1. SbB5N6 (Amm2): PET-OMat-S+D3(BJ) (machine-learned potential) lowest optical phonon frequency at Γ (imaginary shown as negative) -347.6 cm-1
2. spinel CdY2S4 (Fd-3m), (001) biaxial strain, ε = +3%: PET-OMat-S (machine-learned potential) mean atomic volume 26.3 Å^3/atom
3. Ni3Au3Mn2 (P-4m2): DFT-LDA (remark: doubtful) D(E) averaged from about 0.2 eV below to about 0.2 eV above E_F 0.254 states/eV per atom, spin polarization P close to the Fermi level 38.68 %
4. ZrHfO4 (P-4m2), +1% equibiaxial strain in (110), other strain components zero: PBE0 calculated minimum direct band gap 6.684 eV
5. Ca3SrSi8 (C222), [010] axis strained by -3.6%, remaining dimensions unchanged: r2SCAN+D4 D(E) averaged from about 0.4 eV below to about 0.4 eV above E_F 0.266 states/eV per atom
6. LaSbTe3 (P21/m): DFT-LDA ΔH_f -0.73 eV/atom
7. WCoAl10 (R-3): PET-OMat-S (machine-learned potential) G_Hill 60.41 GPa, VRH Young's modulus 154.3 GPa, elastic tensor component C11 186.8 GPa, elastic tensor component C12 64.80 GPa, elastic tensor component C13 77.38 GPa, elastic tensor component C33 232.9 GPa
8. ZrHf3O8 (Pmm2), +0.5% [001] uniaxial strain: DFT-LDA mean atomic volume 10.6 Å^3/atom
9. Hg2SeTe (R3m), with the lattice vectors of Cd2SeTe: r2SCAN+SOC calculated electronic band gap 0.00 eV
10. Bi2LaLiO7 (I-4m2): DFT (PBE) (remark: doubtful) D(E) averaged from about 0.4 eV below to about 0.4 eV above E_F 0.110 states/eV per atom
11. Mo5Ti3N8 (Pmm2), [001] axis strained by +3%, remaining dimensions unchanged: r2SCAN+rVV10 D(E) averaged from about 0.4 eV below to about 0.4 eV above E_F 0.326 states/eV per atom
12. KYSn2O6 (Amm2), at 2.5 GPa: r2SCAN meta-GGA directionally averaged hole effective mass (harmonic mean) 1.607 m_e
13. LaTaO4 (P-4m2): r2SCAN meta-GGA ΔH_f -3.21 eV/atom
14. Sn3SiO8 (Immm), (001) biaxial strain, ε = +2.25%: rigid-ion Morse (force field) total energy per atom referenced to zero strain 14.91 meV per atom, mean in-plane normal stress in the tension-positive convention 9.198 GPa
15. NbV3C4 (Cmmm): r2SCAN+rVV10 (remark: doubtful: it includes the strain energy of another functional's geometry) ΔH_f -0.59 eV/atom
16. Co3RuSi8 (Cmmm), at 2.5 GPa: DFT (PBEsol) mean atomic volume 13.0 Å^3/atom
17. Ti4O5 (I4/m), at 6 GPa: rSCAN D(E) averaged from about 0.2 eV below to about 0.2 eV above E_F 0.418 states/eV per atom
18. SnSi2CO8 (P-4m2): DFT-LDA (remark: doubtful) directionally averaged hole effective mass (harmonic mean) 1.829 m_e
19. In3PSb2 (I-4m2): PET-MAD-S 1.6 (machine-learned potential) (remark: without LO-TO splitting) highest-frequency Γ mode without LO–TO splitting 275 cm-1
20. BiSbSe3, 2D sheet: DFT (PBEsol) ionisation energy 5.75 eV
21. ZrTe (P-6m2): DFT (PBEsol) mean atomic volume 23.2 Å^3/atom [experiment: volume 23.68 Å³/atom (diffraction)]
22. Al4PAs3 (Pmm2), (001) biaxial strain, ε = +0.75%: r2SCAN meta-GGA (remark: doubtful) average electron effective mass 0.30 m_e
23. InAlN2 (R-3m): DFT (PBEsol) (remark: without LO-TO splitting) highest-frequency Γ mode without LO–TO splitting 607 cm-1
24. Bi2Te3 (R-3m): PBE+D3(BJ) compression modulus 37 GPa [experiment: bulk modulus 28.1 GPa (powder, equation-of-state fit below 3.2 GPa)]
25. Ba2CoSe2O6Cl2 (Pnnm), -1% uniaxial strain along [010]: MACE-MPA-0 (machine-learned potential) total energy per atom referenced to zero strain 0.266 meV per atom, uniaxial stress σ (positive in tension) -0.451 GPa
26. rutile TiO2: r2SCAN meta-GGA directionally averaged hole effective mass (harmonic mean) 2.812 m_e [experiment: TiO2 (anatase, I41/amd): hole mass 0.8 m_e (298 K)]
27. In2Mn3Re3C2 (Pmmm): WC (remark: not the ground state) magnetic moment per atom 0.68 μ_B/atom
28. KTaO3 (R3m): vdW-DF-C09 mean atomic volume 12.7 Å^3/atom [experiment: KTaO3 (Pm-3m): volume 12.69 Å³/atom (298 K, diffraction)]
29. ZnSnO2 (P4mm): mBJ average electron effective mass 0.57 m_e
30. ZnHgSSe (R3m), (0001) biaxial strain, ε = -1%: PET-OMAD-S (machine-learned potential) total energy per atom referenced to zero strain 1.516 meV per atom, mean in-plane normal stress in the tension-positive convention -1.022 GPa
31. MoSSe, 2D sheet, under an in-plane biaxial strain of -3%: GFN1-xTB (tight binding) total energy per atom referenced to zero strain 18.71 meV per atom, mean in-plane 2D stress (positive = tensile) -3.326 N/m
32. PdCuAgCo (P3m1), (0001) biaxial strain, ε = +1.6%: DFT (PBEsol) D(E) averaged from about 0.4 eV below to about 0.4 eV above E_F 0.826 states/eV per atom, spin polarization P close to the Fermi level -59.36 %, largest atomic spin magnetic moment 1.827 Bohr magnetons, total energy per atom referenced to zero strain 4.670 meV per atom, mean in-plane normal stress in the tension-positive convention 3.153 GPa